Computed values

Compound	Space group	System	Functional	Remark	Result	lab value
RuNaBa2O6	Fm-3m, No. 225	-	SevenNet-0 (machine-learned potential)	-	minimum optical phonon frequency ω_min at the Γ point (imaginary modes negative) -34.41 cm⁻¹	-
SnGeSi4	P3m1, No. 156	-	HSE03	-	calculated electronic band gap 0.57 eV	-
BeCd2HgSe4	Pmm2	-	DFT-LDA	-	conduction-band effective mass 0.07 m_e	-
TiSi3O8	C2/m, No. 12	+0.75% biaxial strain in the (010) plane	DFT-LDA	doubtful	conduction-band effective mass 2.32 m_e	-
NbTaN2	P-6m2, No. 187	+4.5% uniaxial strain along [11-20], other dimensions held	DFT-LDA	-	D(E) averaged from about 0.2 eV below to about 0.2 eV above E_F 0.081 states/eV per atom; tension-positive uniaxial stress 25.74 GPa	-
Mo2W2S7Se	P3m1, No. 156	-2% biaxial strain in the (0001) plane	PBE+D3(BJ)	-	conduction-band effective mass 0.54 m_e	-
BaZnOS (barium zinc oxysulfide)	Cmcm, No. 63	-2% uniaxial strain along [100]	r2SCAN meta-GGA	-	average volume per atom 19.4 Å3/atom	unstrained BaZnOS (Cmcm): volume 19.47 Å³/atom (240 K, diffraction)
SbBPAs	R3m, No. 160	-	r2SCAN meta-GGA	-	DOS at the Fermi level 0.156 states/eV per atom; mean Fermi velocity ⟨v_F⟩ 5.412 10⁵ m/s	-